Calculated properties

formula, symmetry, system, theory, remark, result, observed
Hf2CoAl3, P63/mmc, -, HSE06 hybrid DFT, doubtful, Voigt–Reuss–Hill shear modulus 99.85 GPa; E_VRH 236.2 GPa; C11 258.6 GPa; C12 59.21 GPa; C13 56.14 GPa; C33 257.7 GPa, -
Sc2SSe2, Immm, -, PET-OMat-S (machine-learned potential), -, Voigt–Reuss–Hill shear modulus 32.41 GPa; E_VRH 80.95 GPa; ν_VRH 0.249; longitudinal wave velocity of the polycrystalline aggregate 4.951 km s⁻¹; isotropic aggregate VS 2.863 km s⁻¹; Debye temperature derived from elastic moduli 330.3 K, -
Sc5Bi4S, Immm, -, PET-MAD-S 1.6 (machine-learned potential), -, Voigt–Reuss–Hill shear modulus 39.22 GPa; E_VRH 97.33 GPa; ν_VRH 0.241; longitudinal wave velocity of the polycrystalline aggregate 4.002 km s⁻¹; isotropic aggregate VS 2.338 km s⁻¹; Debye temperature derived from elastic moduli 263.0 K, -
Nb2MnAu9, P4/mmm, -, PET-OMat-S (machine-learned potential), -, Voigt–Reuss–Hill shear modulus 18.05 GPa; E_VRH 51.83 GPa; C11 149.2 GPa; C12 128.4 GPa; C13 126.3 GPa; C33 152.7 GPa, -
BaHfSe3, I4/mcm, -, PET-MAD-S 1.6 (machine-learned potential), -, Voigt–Reuss–Hill shear modulus 31.06 GPa; E_VRH 80.28 GPa; C11 97.76 GPa; C12 41.84 GPa; C13 44.08 GPa; C33 128.9 GPa, -
Ag7Pt, C2/m, -, EAM (force field), -, Voigt–Reuss–Hill shear modulus 35.26 GPa; E_VRH 95.71 GPa; ν_VRH 0.357; longitudinal wave velocity of the polycrystalline aggregate 3.643 km s⁻¹; isotropic aggregate VS 1.718 km s⁻¹; Debye temperature derived from elastic moduli 226.1 K, -
Al3PtCu4, P2/m, -, MACE-MPA-0 (machine-learned potential), doubtful: it relaxed to a cell whose proportions differ from the given one's by over 8%, Voigt–Reuss–Hill shear modulus 47.09 GPa; E_VRH 126.5 GPa; ν_VRH 0.344; longitudinal wave velocity of the polycrystalline aggregate 4.913 km s⁻¹; isotropic aggregate VS 2.399 km s⁻¹; Debye temperature derived from elastic moduli 337.4 K, -
cubic Mg2Ge, -, -, r2SCAN meta-GGA, -, Voigt–Reuss–Hill shear modulus 50.14 GPa; E_VRH 116.1 GPa; C11 125.2 GPa; C12 22.27 GPa; C44 49.26 GPa, "shear modulus = 46.9 GPa (single crystal, isotropic average of measured single-crystal elastic constants), C11 = 117.9 GPa, C12 = 23 GPa, C44 = 46.5 GPa (sound velocities)"
GeP2, Pa-3, -, SevenNet-0 (machine-learned potential), -, Voigt–Reuss–Hill shear modulus 28.48 GPa; E_VRH 75.83 GPa; C11 110.0 GPa; C12 57.40 GPa; C44 30.04 GPa; ν_VRH 0.331, -
Au4CoSn2S7, C2, -, MACE-MPA-0 (machine-learned potential), not the ground state, Voigt–Reuss–Hill shear modulus 8.24 GPa; E_VRH 20.60 GPa; ν_VRH 0.250; longitudinal wave velocity of the polycrystalline aggregate 2.010 km s⁻¹; isotropic aggregate VS 1.160 km s⁻¹; Debye temperature derived from elastic moduli 130.5 K, -
Ta4ZrC4, I4/m, -, PET-MAD-S 1.6 (machine-learned potential), -, Voigt–Reuss–Hill shear modulus 119.0 GPa; E_VRH 304.6 GPa; C11 440.8 GPa; C12 135.8 GPa; C13 101.7 GPa; C33 516.4 GPa, -
AlAsO4, C2221, cell parameters taken from GaAsO4, r2SCAN meta-GGA, -, Voigt–Reuss–Hill shear modulus 25.04 GPa; E_VRH 49.26 GPa; ν_VRH -0.017; longitudinal wave velocity of the polycrystalline aggregate 3.990 km s⁻¹; isotropic aggregate VS 2.845 km s⁻¹, -
SrCu2S4, I41/a, -, MACE-MPA-0 (machine-learned potential), -, Voigt–Reuss–Hill shear modulus 16.02 GPa; E_VRH 43.99 GPa; C11 77.85 GPa; C12 42.13 GPa; C13 45.03 GPa; C33 103.5 GPa, -
Ag3SeH, Pm-3m, -, DFT-LDA, -, Voigt–Reuss–Hill shear modulus 24.49 GPa; E_VRH 68.77 GPa; C11 141.8 GPa; C12 108.0 GPa; C44 31.44 GPa; ν_VRH 0.404, -
RbMgCrF6, P312, -, DFT (PBEsol), -, Voigt–Reuss–Hill shear modulus 17.38 GPa; E_VRH 45.47 GPa; C11 79.92 GPa; C12 37.91 GPa; C13 23.06 GPa; C33 46.88 GPa, -
CsTlZn2P2, P-3m1, -, DFT-LDA, -, Voigt–Reuss–Hill shear modulus 28.39 GPa; E_VRH 71.40 GPa; C11 117.0 GPa; C12 43.67 GPa; C13 21.24 GPa; C33 63.70 GPa, -
RbKZrCl6, I-4, -, PET-OMAD-S+D3(BJ) (machine-learned potential), -, Voigt–Reuss–Hill shear modulus 6.99 GPa; E_VRH 18.62 GPa; C11 33.71 GPa; C12 8.16 GPa; C13 14.44 GPa; C33 24.70 GPa, -
Y4Cu2ZnGa, R-3m, -, PET-OMat-S (machine-learned potential), -, Voigt–Reuss–Hill shear modulus 29.25 GPa; E_VRH 76.01 GPa; C11 108.3 GPa; C12 44.30 GPa; C13 37.93 GPa; C33 111.3 GPa, -
CaLaPd2Pb2, P-3m1, -, MACE-MPA-0 (machine-learned potential), -, Voigt–Reuss–Hill shear modulus 19.24 GPa; E_VRH 51.45 GPa; C11 101.4 GPa; C12 72.95 GPa; C13 29.50 GPa; C33 55.44 GPa, -
ScTi2InN, P4/mmm, -, PET-OMat-S (machine-learned potential), -, Voigt–Reuss–Hill shear modulus 65.21 GPa; E_VRH 167.4 GPa; C11 219.2 GPa; C12 112.2 GPa; C13 74.21 GPa; C33 206.2 GPa, -
HgSbP, R3m, -, SevenNet-0 (machine-learned potential), doubtful: it relaxed to a cell whose proportions differ from the given one's by over 8%, Voigt–Reuss–Hill shear modulus 5.76 GPa; E_VRH 15.56 GPa; C11 52.12 GPa; C12 25.36 GPa; C13 9.74 GPa; C33 11.98 GPa, -
Os2Au5Si, Pbam, -, PET-OMat-S (machine-learned potential), -, Voigt–Reuss–Hill shear modulus 47.29 GPa; E_VRH 129.9 GPa; ν_VRH 0.373; longitudinal wave velocity of the polycrystalline aggregate 3.649 km s⁻¹; isotropic aggregate VS 1.640 km s⁻¹; Debye temperature derived from elastic moduli 216.6 K, -
Zn4O3Te, I-42m, -, DFT (PBEsol), -, Voigt–Reuss–Hill shear modulus 29.58 GPa; E_VRH 81.04 GPa; C11 146.5 GPa; C12 96.35 GPa; C13 93.52 GPa; C33 103.0 GPa, -
AgAuZnSiTe4, I-4, -, DFT (PBEsol), -, Voigt–Reuss–Hill shear modulus 17.22 GPa; E_VRH 46.65 GPa; C11 66.83 GPa; C12 44.02 GPa; C13 47.37 GPa; C33 69.98 GPa, -